Simulation summary

When rhombohedral MgSe₂Zn [No. 160] is calculated with DFT-LDA, the lattice constant a is 4.041 Å, the c is 19.94 Å, the volumetric mass density is 4.374 g cm⁻³, the mean NN distance is 2.448 Å, the shortest bond length from Mg to its first coordination sphere is 2.506 Å and the d_max from Mg to its first coordination shell is 2.553 Å.

When trigonal Co₂RuSi₆ [No. 164] (under 20 GPa pressure) is calculated with DFT (PBE), the lattice constant a is 3.682 Å, the c is 9.483 Å, the volumetric mass density is 5.779 g cm⁻³, the mean NN distance is 2.239 Å, the shortest bond length from Si to its first coordination sphere is 2.189 Å and the d_max from Si to its first coordination shell is 2.613 Å.

We ran DFT (PBE) on monoclinic GeN₈Si₄Sn [No. 6] ((001) in-plane biaxial strain of -1.5%) and found that its lattice constant a is 7.827 Å, its lattice constant b is 2.994 Å, its c is 8.037 Å, its volumetric mass density is 4.211 g cm⁻³, its mean NN distance is 1.773 Å and its shortest bond length from Si to its first coordination sphere is 1.732 Å.

We ran DFT (PBEsol) on CaCu5-type Co₅La (-1.5% [11̄00] uniaxial strain) and found that its lattice constant a is 4.882 Å, its c is 3.938 Å, its volumetric mass density is 8.756 g cm⁻³, its mean NN distance is 2.485 Å, its shortest bond length from Co to its first coordination sphere is 2.398 Å and its d_max from Co to its first coordination shell is 2.484 Å. Experimentally, unstrained Co5La (CaCu5 type, P6/mmm) has a density of 7.983 g/cm³ (X-ray density). Experimentally, unstrained Co5La (P6/mmm) has a = 5.108, c = 3.95 Å (degassed, hydrogen removed).

We ran DFT (PBEsol) on hexagonal BiInS₂ [No. 187] and found that its lattice constant a is 3.814 Å, its c is 8.788 Å, its volumetric mass density is 5.817 g cm⁻³ and its mean NN distance is 2.697 Å.

When Zn2SSe [P-4m2] (-1% biaxial strain in the (001) plane) is calculated with DFT (PBE), the lattice constant a is 3.915 Å, the c is 5.652 Å, the volumetric mass density is 4.635 g cm⁻³, the mean NN distance is 2.393 Å, the shortest bond length from S to its first coordination sphere is 2.372 Å and the d_max from S to its first coordination shell is 2.372 Å.

We ran DFT (PBE) on orthorhombic HORb [No. 63] ((001) in-plane biaxial strain of +1%) and found that its lattice constant a is 4.262 Å, its lattice constant b is 12.58 Å, its c is 4.199 Å, its volumetric mass density is 3.023 g cm⁻³, its mean NN distance is 1.574 Å and its shortest bond length from Rb to its first coordination sphere is 2.772 Å. In the lab, unstrained HORb (B33, Cmcm) shows a density of 3.203 g/cm³.

When tetragonal Co₄MnNi₃ [No. 115] is calculated with DFT (PBE), the lattice constant a is 3.550 Å, the c is 7.052 Å, the volumetric mass density is 8.720 g cm⁻³ and the mean NN distance is 2.477 Å.

When monoclinic Al₃As₂In₃Sb₄ [No. 8] is calculated with DFT (PBE), the lattice constant a is 19.28 Å, the lattice constant b is 4.440 Å, the c is 8.909 Å, the volumetric mass density is 4.763 g cm⁻³, the mean NN distance is 2.662 Å and the β angle of the conventional unit cell is 103.8 deg.

We ran PBE+U on tetragonal CoNi₁₁O₁₆ [No. 115] and found that its lattice constant a is 5.852 Å and its c is 8.251 Å.

When monoclinic As₂CoPtSr [No. 14] is calculated with DFT (PBE), the lattice constant a is 9.676 Å, the lattice constant b is 4.380 Å, the c is 8.726 Å and the β angle of the conventional unit cell is 90.50 deg.

We ran DFT (PBEsol) on monoclinic MoSi₆W₂ [No. 12] and found that its lattice constant a is 8.455 Å, its lattice constant b is 3.205 Å, its c is 9.607 Å, its volumetric mass density is 8.714 g cm⁻³, its mean NN distance is 2.592 Å and its β angle of the conventional unit cell is 112.3 deg.

We ran DFT (PBEsol) on orthorhombic C₆Cr₃NbTa₂ [No. 47] (+0.75% [010] uniaxial strain) and found that its lattice constant a is 3.055 Å, its lattice constant b is 4.321 Å, its c is 9.163 Å, its volumetric mass density is 9.374 g cm⁻³, its mean NN distance is 2.155 Å and its shortest bond length from Nb to its first coordination sphere is 2.160 Å.

When YBa2Cu3O7 [Pmmm] (-1% biaxial strain in the (001) plane) is calculated with r2SCAN meta-GGA, the lattice constant a is 3.773 Å, the lattice constant b is 3.834 Å, the c is 11.74 Å, the volumetric mass density is 6.512 g cm⁻³, the mean NN distance is 2.059 Å and the shortest bond length from O to its first coordination sphere is 1.854 Å. As measured, YBa2Cu3O7 (Pmmm) has a = 3.821, b = 3.885, c = 11.676 Å (diffraction, on the paper's own axes). As measured, unstrained YBa2Cu3O7 (Pmmm) has a density of 6.383 g/cm³ (X-ray density from unit cell dimensions).

When orthorhombic S₂Si (-1.5% [010] uniaxial strain) is calculated with PBE+D3(BJ), the lattice constant a is 5.452 Å, the lattice constant b is 9.402 Å, the c is 5.523 Å, the volumetric mass density is 2.163 g cm⁻³, the mean NN distance is 2.140 Å and the shortest bond length from Si to its first coordination sphere is 2.140 Å. In the lab, S2Si (Ibam) shows a = 5.564 Å (structure determination, on the paper's own axes). In the lab, unstrained S2Si (orthorhombic, Ibam) shows a density of 2.04 g/cm³.

We ran PBE+D3(BJ) on monoclinic Br₃Sb [No. 12] (-0.8% [100] uniaxial strain) and found that its lattice constant a is 6.923 Å, its lattice constant b is 12.13 Å, its c is 6.809 Å, its volumetric mass density is 4.453 g cm⁻³, its mean NN distance is 2.823 Å and its shortest bond length from Sb to its first coordination sphere is 2.820 Å. Experiment gives unstrained Br3Sb (phase not stated) a density of 4.35 g/cm³ (298 K).